{"formula": "cubic Bi1 Zr3", "sg": "Pm-3m", "xc": "r2SCAN meta-GGA", "volume [Å³ per atom]": 23.0}
{"formula": "tetragonal In8 Ir1 Lu2", "sg": "P4/mmm", "case": "non-spin-polarized", "xc": "r2SCAN meta-GGA", "volume [Å³ per atom]": 22.9}
{"formula": "trigonal Ni2 O3 Pd1", "sg": "P-3m1", "xc": "r2SCAN linear response", "magnon bandwidth by linear response [meV]": 314, "Curie-Weiss temperature by linear response [K]": -645, "magnon speed by linear response [km/s]": 86.6}
{"formula": "orthorhombic Br1 S1 Sb1", "sg": "Pnma", "observed": "band gap = 2.2 eV (single crystal, photoconductivity spectrum)", "xc": "DD-r2SCANH with spin-orbit coupling", "theoretical band gap [eV]": 2.59}
{"formula": "M'-EuTaO4", "xc": "the Hubbard-I limit (on PBEsol, with multiplets scaled to measurement)", "charge-transfer energy from the filled bands to the 4f shell [eV]": 3.49, "valence of the lanthanide in the Hubbard-I limit": 3}
{"formula": "Na6MnSe4", "sg": "P63mc", "xc": "r2SCAN+rVV10", "largest atomic moment [μB]": 4.21, "magnetisation [T]": 0.00, "lead of parallel spins over the best other order [meV per magnetic atom]": -1}
{"formula": "orthorhombic Cu1 Ni3 O4", "sg": "Cmmm", "xc": "r2SCAN meta-GGA", "largest atomic moment [μB]": 1.58, "magnetisation [T]": 0.16, "lead of parallel spins over the best other order [meV per magnetic atom]": -77}
{"formula": "Mn5As2Se2", "sg": "P-4m2", "xc": "r2SCAN meta-GGA", "volume [Å³ per atom]": 22.5}
{"formula": "orthorhombic Br3 Cl3 W2", "sg": "Pmmn", "xc": "r2SCAN+U+rVV10", "largest atomic moment [μB]": 1.85, "magnetisation [T]": 0.00, "lead of parallel spins over the best other order [meV per magnetic atom]": -226}
{"formula": "orthorhombic Be2 Mn1 O3", "sg": "Cmc21", "xc": "HSE06 hybrid DFT", "theoretical band gap [eV]": 4.45}
{"formula": "orthorhombic Ir3 Pa1 Pd2 Th2", "sg": "Cmcm", "xc": "r2SCAN meta-GGA", "volume [Å³ per atom]": 20.5}
{"formula": "orthorhombic Br3 Cl1 La4 O4", "sg": "Amm2", "xc": "HSE06 hybrid DFT", "formation energy [eV per atom]": -3.20}